When BaMgAsBr in P4/nmm (+2% biaxial strain in the (110) plane) is calculated with DFT-PBEsol (remark: without LO-TO splitting), the highest optical phonon frequency at Γ is 262 cm-1.
We ran DFT-PBEsol on spinel N4Si3 ([111] axis strained uniaxially by +1.5%) (remark: without LO-TO splitting) and found that its highest optical phonon frequency at Γ is 938 cm-1. Experiment gives unstrained N4Si3 (P63/m) a highest zone-centre phonon of 1047 cm⁻¹ (Raman).
We ran MACE-MPA-0 (machine-learned potential) on CuAgGaBO4 in I-4 (remark: without LO-TO splitting) and found that its highest optical phonon frequency at Γ is 816 cm-1.
We ran SevenNet-l3i5 (machine-learned potential) on Li2LaRhO4 in P2/m (remark: without LO-TO splitting) and found that its highest optical phonon frequency at Γ is 568 cm-1.
When Cd3Al3Bi3SeS2 in Cm (on the lattice of Cd3Ga3Bi3SeS2) is calculated with DFT-r2SCAN (remark: without LO-TO splitting), the highest optical phonon frequency at Γ is 394 cm-1.
We ran DFT-PBEsol on TaAgZn2 intermetallic in P4mm (remark: without LO-TO splitting) and found that its highest optical phonon frequency at Γ is 208 cm-1.
When HO2Ta in R3m is calculated with r2SCAN+D3(BJ) (remark: without LO-TO splitting), the highest optical phonon frequency at Γ is 2194 cm-1.
When the yttrium rhodium copper silicide YRhCuSi2 in I-4m2 is calculated with DFT-HSE06 (remark: without LO-TO splitting), the highest optical phonon frequency at Γ is 411 cm-1.
When the rubidium sodium magnesium phosphide RbNaMg2P2 in P4mm is calculated with PET-MAD-S 1.6 (machine-learned potential) (remark: without LO-TO splitting), the highest optical phonon frequency at Γ is 351 cm-1.
When S7SeTa2W2 in P3m1 is calculated with r2SCAN+D3(BJ) (remark: without LO-TO splitting), the highest optical phonon frequency at Γ is 422 cm-1.
We ran SG4 on the tantalum niobium cobalt germanide Ta3NbCo4Ge4 in P-43m ([110] axis strained uniaxially by +1%) (remark: without LO-TO splitting) and found that its highest optical phonon frequency at Γ is 318 cm-1.
When BiCa2IO6 in R3 is calculated with AM05 (remark: doubtful: it relaxed to a cell whose proportions differ from the given one's by over 8%; without LO-TO splitting), the highest optical phonon frequency at Γ is 548 cm-1.